| Formula | Space group | Theory | Bulk modulus B [GPa] | measured |
|---|---|---|---|---|
| NiP | Pbca | r2SCAN meta-GGA | 163 | - |
| As$_8$Au$_2$CuLa$_4$ | P1 | r2SCAN meta-GGA | 72 | - |
| Rh2FeGa | P4/mmm | r2SCAN meta-GGA | 218 | - |
| CaLuSi$_2$ | Pmmn | r2SCAN meta-GGA | 74 | - |
| Al$_3$In$_3$N$_8$SnZn | P1 | r2SCAN+rVV10 | 169 | - |
| Ca3SiO5 | Cm | r2SCAN meta-GGA | 86 | - |
| FeGe | Immm | r2SCAN meta-GGA | 122 | FeGe (cubic B20, P213): bulk modulus 147 GPa (82 K, high-pressure synchrotron powder diffraction) |
| Hg$_7$MnS$_8$Se$_8$Zn$_8$ | R3m | r2SCAN+rVV10 | 65 | - |
| rhombohedral CuFeO$_2$ | - | r2SCAN meta-GGA | 160 | bulk modulus 156 GPa (delafossite, powder, 3rd-order Birch-Murnaghan fit, high-pressure XRD) |
| B$_8$Nb$_7$Ru$_6$ | Immm | r2SCAN meta-GGA | 267 | - |
| Au$_5$K | P6/mmm | DFT (PBEsol) | 100 | - |
| O$_3$SbSc | P$\bar{3}$1c | r2SCAN meta-GGA | 29 | - |
| AsCo$_5$ | P4/mmm | r2SCAN meta-GGA | 132 | - |
| AlIr$_2$O$_6$ | P4$_2$/mnm | r2SCAN meta-GGA | 274 | - |
| MnSe$_4$Tb$_2$ | Pnma | r2SCAN meta-GGA | 57 | - |
| C$_2$Sr-II | C2/c | r2SCAN meta-GGA | 48 | - |
| ordered MgTe$_{0.2}$Se$_{0.8}$ | I4/mmm | r2SCAN meta-GGA | 61 | - |
| pyrochlore Y2Hf2O7 | Fd-3m | DFT (PBEsol) | 179 | - |
| LuScAs2 | R-3m | r2SCAN meta-GGA | 89 | - |
| Pt3Pb3Bi4 | P4/m | r2SCAN meta-GGA | 71 | - |
| Al$_5$Re$_3$Sm$_4$ | Amm2 | r2SCAN meta-GGA | 108 | - |
| ordered ZrCoGa$_{1.5}$Al$_{3.5}$ | Pmm2 | r2SCAN meta-GGA | 121 | - |
| Mg19GeSe6S14 | I4/m | r2SCAN+rVV10 | 76 | - |
| AsGe | P6$_3$/m | r2SCAN meta-GGA | 12 | - |
| Ni7RhAs7Se8S | P1 | r2SCAN meta-GGA | 99 | - |
| CaPd$_3$ | P6$_3$/mmc | r2SCAN meta-GGA | 105 | - |
| AlLiMgPt | F$\bar{4}$3m | r2SCAN meta-GGA | 103 | - |
| NaPdSn | Pnma | r2SCAN meta-GGA | 60 | - |
| Ga$_3$NbPt$_{12}$ | P4/mmm | r2SCAN meta-GGA | 241 | - |
| CsTe$_2$Zr$_6$ | I4/mmm | r2SCAN+rVV10 | 65 | - |
| Hg$_2$LaPd$_5$ | I4/mmm | r2SCAN meta-GGA | 119 | - |
| Nb$_2$O$_3$Ta | P4/mmm | DFT (PBEsol) | 271 | - |